Hartree-Fock predicts that nickel(II) orthosilicate [No. 227] (+0.8% (110) biaxial strain) (remark: without LO-TO splitting) has a highest phonon wavenumber at q = 0 (without LO–TO splitting) of 898 cm-1. Experimentally, unstrained Ni2SiO4 (Fd-3m) has a highest zone-centre phonon of 848 cm⁻¹ (Raman).
r²SCAN predicts that BaHfBi2 [R-3m] (+2% biaxial strain in the (0001) plane) has a V/N of 35.0 Å³ per atom.
HSE gives pentacopper silicide [No. 189] (uniaxial [11-20] strain of -3%, laterally clamped) (remark: without LO-TO splitting) a highest phonon wavenumber at q = 0 (without LO–TO splitting) of 286 cm-1.
r2SCAN+D3(BJ) gives Ag6As2O6SeS [R3] (remark: doubtful) a static k value of 12.4.
GGA-PBEsol gives Y₂HfIn₃ [No. 123] a product of resistivity and electron mean free path in the ab plane of 11.25 10⁻¹⁶ Ω m², a ρ0λ along c of 27.25 10⁻¹⁶ Ω m², a VRH Poisson's ratio of 0.284, an aggregate compressional wave velocity VP of 3.924 km s⁻¹, a shear sound speed (polycrystalline) of 2.155 km s⁻¹ and a ΘD (elastic) of 249.5 K.
SevenNet-0 (machine-learned potential) predicts that CaAl2P2 [R-3m] has a formation enthalpy of -0.76 eV atom⁻¹.
SOGGA gives Ge₃PbC₄ [No. 6] a formation enthalpy of 0.87 eV atom⁻¹.
MACE-MPA-0+D3(BJ) (machine-learned potential) predicts that Ba₂GaTaO₆ [No. 225] has a Hill shear modulus of 85.20 GPa, a Hill Young's modulus EH of 216.0 GPa, an elastic stiffness c11 of 234.8 GPa, an elastic stiffness c12 of 114.7 GPa, an elastic stiffness c44 of 107.7 GPa and a VRH Poisson's ratio of 0.267.